Crystal; Space group; measured; Theory; Heat of formation [eV per atom]
orthorhombic La2Ni2Ge; No. 71; -; r2SCAN; -0.5
trigonal HgAs2O6; No. 162; -; r2SCAN; -1.1
monoclinic Hf4Zr3N8; No. 12; -; r2SCAN; -1.9
ZrS2; P-3m1; formation enthalpy -576.9 kJ/mol (at 298 K); HSE06+D3; -1.8
triclinic Bi8MoSb3S16Br4; No. 2; -; r²SCAN+rVV10; -0.5
monoclinic ordered AgIn0.5Ga0.5TeSe; No. 5; -; r2SCAN; -0.4
trigonal Zr3TeCl7; No. 156; -; r²SCAN+rVV10; -2.0
Ga4SnSb2Te; P-42m; -; HSE06+D3; -0.2
NaSrSnNbO6; F-43m; -; r2SCAN; -2.6
trigonal CaMg2Sb2; No. 164; -; r2SCAN; -0.9
cubic DyRh3B; No. 221; -; PBEsol; -0.8
monoclinic AsSe2; No. 5; -; r²SCAN+D4; -0.1